Calculated properties

Within BEEF-vdW, Cd substituting for Al in In4AlSb5 [I-4] (1 in 4) (remark: doubtful: it includes the strain energy of another functional's geometry) is found to have a substitution energy of 0.52 eV.
Mg4Cd6Se3STe6 [C2] was studied in PBEsol, where its mean electron effective mass equals 0.12 electron masses.
Within PBEsol, CuAu5Ag [Imm2, no. 44] (remark: doubtful: the cell and its end members may not have kept one structure) is found to have an energy of mixing from Ag6Cu and Au6Cu in the Immm structure of -13.76 meV/atom.
Within PBEsol, MnFe4Co [P3m1] is found to have a formation energy of -0.02 eV per atom.
Cl(S) in Pd3S4 [Fd-3m, no. 227] (1-in-32 replacement) was studied in PBEsol, where its substitution energy equals 0.24 eV.
Within LDA, a neutral Mg vacancy in MgCd3O4 [Cmmm] (32-atom cell) is found to have a largest spin moment on one atom of 0.000 μB.
Hg2CdTe3 [Pm, no. 6] was studied in optB88-vdW, where its calculated gap between filled and empty levels equals 0.000 eV.
Within r²SCAN+rVV10, a (100)-oriented surface of Ni5Ge [C2/m, no. 12] (7.4 Å thick layer) is found to have a density of states within about 0.2 eV of the Fermi level of 0.893 states/eV per atom, a spin polarisation near the Fermi level of -54.45 % and a largest spin moment on one atom of 0.650 μB.
Al3Fe3Mn2 [Immm, no. 71] was studied in PBEsol+DMFT, where its largest lasting moment of a d shell in the paramagnet equals 0.623 μB, its largest instantaneous moment of a d shell equals 2.117 μB and its mass enhancement of the quasiparticles equals 1.586.
Within PET-OMAD-S+D3(BJ) (machine-learned potential), a sheet of 2H-WS2 [P63/mmc] (3 layers) is found to have a cleavage energy of 0.95 J/m².
V(O)^× (2-fold site) in BiFeO4 [I4_1md, no. 109] (36 atoms per supercell) was studied in r²SCAN (remark: doubtful: the cells may be in different spin or electronic states, so their differences needn't come from the stated change), where its mean outward shift of the defect site's first shell of neighbours equals 0.323 Å and its largest shift of a host atom equals 0.424 Å.
Within HSE06, P substituting for O (site 4 of 4) in RbSO4F [P-1] (1 in 16) is found to have a substitution energy of -0.54 eV.
Within HSE06, Cl(S) (site 4 of 4) in SnPb6S7 [Immm, no. 71] (1-in-14 replacement) is found to have a calculated widest gap near the Fermi level of 0.652 eV and a calculated gap between filled and empty levels of 0.000 eV.
Co8Ir [I4/mmm, no. 139] was studied in HSEsol, where its density of states within about 0.2 eV of the Fermi level equals 0.407 states/eV per atom, its spin polarisation near the Fermi level equals -50.91 % and its largest spin moment on one atom equals 2.048 μB.
Sr4Sn2PO7 [Cm] (middle pair) was studied in SCAN0 (remark: doubtful: it includes the strain energy of another functional's geometry), where its interaction energy of the pair (negative for attraction) equals -4.548 eV.
Experimentally, AlGa2N3 (alloy, P63mc) has a band gap of 4.09 eV (film, photoluminescence peak). Within WC, Cd(Al) in AlGa2N3 [Cc, no. 9] (1-in-6 replacement) is found to have a calculated widest gap near the Fermi level of 2.026 eV and a calculated gap between filled and empty levels of 0.000 eV.
Within r²SCAN, the (110) surface of ScRhCuAl [F-43m] (8.7 Å film) is found to have a mean distance to the nearest neighbour of 2.586 Å, a distance between the film's outermost nuclei of 6.857 Å and a shortest distance between two atoms of 2.525 Å.
A (100)-oriented surface of CdLiPSe4 [I-4, no. 82] (6.2 Å thick layer) was studied in HISS+SOC, where its electron affinity equals 3.45 eV.
The (100) surface of SrAgIn2Sn [I4mm] (9.2 Å film) was studied in r²SCAN (remark: doubtful), where its density of states within about 0.2 eV of the Fermi level equals 0.502 states/eV per atom.
Measurements on SnTe (Fm-3m) find a volume of 31.55 Å³/atom (diffraction). Within MACE-MPA-0 (machine-learned potential), rock salt stannous telluride [Fm-3m, no. 225] is found to have a volume of 32.7 Å³ per atom.
Within SOGGA, a (001)-oriented surface of TaSc8 [I4/mmm, no. 139] (6.7 Å thick layer) is found to have a calculated band gap of 0.00 eV.
Within r²SCAN, a neutral Se vacancy (next to 2 Cd and 2 Zn) in Cd2HgZnSe4 [Amm2] (32-atom cell, from the pure elements) is found to have a formation energy of 3.11 eV.
Within r²SCAN, a (110)-oriented surface of Ir4Sc5Mg [P4/mmm, no. 123] (6.6 Å thick layer) is found to have a calculated band gap of 0.00 eV.
Within PBEsol, Br substituting for Cl (2-fold site) in CsSrCl3 [P4/mbm] (1 in 18) is found to have a substitution energy of 0.35 eV.